Q: What does optB88-vdW give for HfTi5N6 (100) in #12 (film thickness 13.6 Å)?
A: The work function is 3.44 eV.

Q: What does DFT-PBEsol give for α-WSi2 (110) (film thickness 11.3 Å)?
A: The work function is 4.38 eV.
In the lab, WSi2 (I4/mmm) shows a work function of 4.7 eV (300 K).

Q: What does PBE+D2 give for RuO2 (001) in #136 (film thickness 7.7 Å)?
A: The work function is 4.29 eV.
As measured, RuO2 (P42/mnm) has a work function of 4.9 eV.

Q: What does rev-vdW-DF2 give for a sheet of CuSnO2 in #99 (3 layers thick) (remark: doubtful)?
A: The work function is 5.08 eV.

Q: What does DFT-PBEsol give for Rh (111) in #225 (film thickness 6.5 Å)?
A: The work function is 5.21 eV.
In the lab, it shows a work function of 5.46 eV (single crystal, (111) face, recommended value from a review of measurements).

Q: What does DFT-PBEsol give for the (11-20) surface of FePdSi4 in R-3m (3.8 Å film)?
A: The work function is 4.77 eV.

Q: What does PBE+D4 give for AlCu (010) in #11 (film thickness 8.1 Å)?
A: The work function is 4.19 eV.

Q: What does DFT (LDA) give for the (0001) surface of hcp Co in P63/mmc (7.9 Å film)?
A: The work function is 4.26 eV.
Experiment gives it a work function of 5.1 eV (hcp, (0001) face, 300 K, photoemission).

Task: estimate the DFT-PBE result for a (11-20) film of NbN (about 9 Å thick, with Sc for the outermost Nb).
Answer: work function 2.73 eV

Task: estimate the DFT-PBE result for TiMo6 (100) in #12 (film thickness 8.9 Å).
Answer: work function 4.03 eV

Q: What does DFT-PBE give for TiSnTe4 (110) in #74 (film thickness 8.5 Å)?
A: The work function is 5.23 eV.

Task: estimate the DFT-r2SCAN result for AuGa (100) in #62 (film thickness 6.2 Å).
Answer: work function 4.46 eV

Task: estimate the DFT-PBE result for AuGa2 (110) in #225 (film thickness 6.6 Å).
Answer: work function 4.28 eV

Task: estimate the DFT-PBEsol result for a sheet of HfZrTiSe6.
Answer: work function 5.29 eV

Task: estimate the DFT-r2SCAN result for a sheet of TiVTe4 (remark: doubtful).
Answer: work function 4.89 eV

Task: estimate the DFT-PBEsol result for L11 NiCu (11-20) (film thickness 4.9 Å).
Answer: work function 4.55 eV

Q: What does DFT-PBEsol give for Sn3SeTe2 (11-20) in #164 (film thickness 6.6 Å)?
A: The work function is 4.25 eV.

Q: What does DFT-PBEsol give for NaCl-type SnSb (001) (film thickness 9.1 Å)?
A: The work function is 4.28 eV.

Q: What does DFT-PBEsol give for L10 NiFe (110) in #123 (film thickness 8.8 Å)?
A: The work function is 4.71 eV.

Task: estimate the DFT-r2SCAN result for L12 Pt3Mn (111) (film thickness 11.3 Å).
Answer: work function 5.14 eV

Q: What does PW91 give for NbO2 (110) in #88 (film thickness 3.4 Å)?
A: The work function is 5.09 eV.

Q: What does DFT-PBEsol give for a sheet of VCrCl6?
A: The work function is 5.79 eV.

Task: estimate the DFT-PBEsol result for VCoAg (100) in #44 (film thickness 6.0 Å) (remark: doubtful).
Answer: work function 4.32 eV

Q: What does DFT-PBE give for costibite CoSbS (010) (film thickness 9.7 Å)?
A: The work function is 4.30 eV.